DFT results

Compound  Space group  System  Theory  Remark  Result  experimental value
GaAl3PAs3  Cm  (010)-oriented surface, t_film = 4.0 Å  SCAN  -  electron affinity (EA) 3.69 eV  -
B2 CoFe  Pm-3m  (110) surface, 8.0 Å film  DFT-PBE  -  electron work function 4.87 eV  -
MgZnIn4O8  F-43m  F substituting for O (next to 3 In and 1 Zn), 12.5% F  DFT (LDA)  -  calculated widest DOS gap near the Fermi level E_F 1.061 eV; calculated highest occupied to lowest unoccupied eigenvalue gap 0.000 eV  -
AuSn2Sb2  P-1  -  DFT-PBEsol  -  density of states within about 0.4 eV of the Fermi energy 0.424 states/eV per atom  -
W4Mo3N7  P-6m2  -  RPBE  doubtful: it includes the strain energy of another functional's geometry  ΔE_f -0.24 eV atom⁻¹  -
Heusler TiAlRu2  Fm-3m  (110)-oriented surface, t_film = 6.4 Å  DFT-PBEsol  -  density of states within about 0.2 eV of the Fermi energy 0.661 states/eV per atom  -
ZrNb3B8  P6/mmm  neutral antisite Zr on the Nb sublattice, 24-atom host supercell, chemical potentials taken from the elemental phases  DFT-r2SCAN  -  ΔE_f -0.90 eV  -
SnSSe  P21/m  sheet, 1 layer  DFT-HSE06  -  calculated energy gap 1.60 eV  SnSSe (alloy, P-3m1): band gap = 1.59 eV (nanostructure, diffuse reflectance)
barium monosilicide  Cmcm  (100)-oriented surface, t_film = 9.9 Å  DFT-PBE  -  density of states within about 0.2 eV of the Fermi energy 0.703 states/eV per atom  -
MnFeAl2Sn2  P-4m2  (001) surface, 6.0 Å film  DFT-PBEsol  -  mean nearest-neighbour (NN) spacing 2.579 Å; film thickness (nucleus to nucleus) 4.022 Å; minimum interatomic distance 2.437 Å  -
PdPtGeSi  Pmn2_1  -  DFT-PBE  doubtful: it includes the strain energy of another functional's geometry  alloy formation enthalpy from the Pmn21 parent compounds Pd2GeSi and Pt2GeSi -19.64 meV/atom  -
costibite CoSbS  Pmn21  -  PET-OMat-S (machine-learned potential)  -  V/N 17.2 A^3/atom  volume = 17.15 Å³/atom (diffraction)
MnVO4  Cmmm  -  DFT-PBEsol  -  frequency of the lowest Γ-point optical mode (negative values denote imaginary frequencies) 160.9 cm-1  -
NiCuAg  Cmcm  -  DFT-PBE  doubtful: it includes the strain energy of another functional's geometry  ΔE_f 0.17 eV atom⁻¹  -
ordered Ge0.5Si0.5O2  C222_1  F atom occupying an O lattice site (site 2 of 2), 1 out of 16  SCAN  doubtful  calculated widest DOS gap near the Fermi level E_F 1.643 eV  -
Ge11Si  P1  neutral Li interstitial defect, 36-site supercell  DFT-PBEsol  -  largest host-atom relaxation distance 0.091 Å  -